Simulation summary

Experiment gives BiSbO4 (C2/c) b = 4.878 Å (single crystal, single-crystal XRD, on the paper's own axes). Within PBE, monoclinic bismuth antimonate is found to have a unit-cell parameter a of 12.15 angstrom, a unit cell dimension b of 4.959 angstrom, a unit-cell parameter c of 5.631 angstrom, a density of 7.950 g cm⁻³, an average nearest-neighbour interatomic distance of 2.031 angstrom and a conventional-cell β of 103.5 deg.

Cu substituting for Ru in RuAl2 (I4/mmm) (1 in 9) was studied in PBE, where its energy of substitution equals 1.81 eV.

A neutral W-on-Ti antisite (site 1 of 2) in Ti2W3CN4 (P3m1) (40-atom cell) was studied in revPBE, where its mean density of states in a window of roughly ±0.4 eV centred on EF equals 0.322 states/eV per atom.

trigonal RuCo2(0001) surface (P-3m1) (film 18.7 angstroms in thickness) was studied in LDA, where its mean density of states in a window of roughly ±0.2 eV centred on EF equals 1.610 states/eV per atom, its DOS spin polarization near EF equals -21.88 % and its highest spin moment of any atom equals 1.431 μ_B.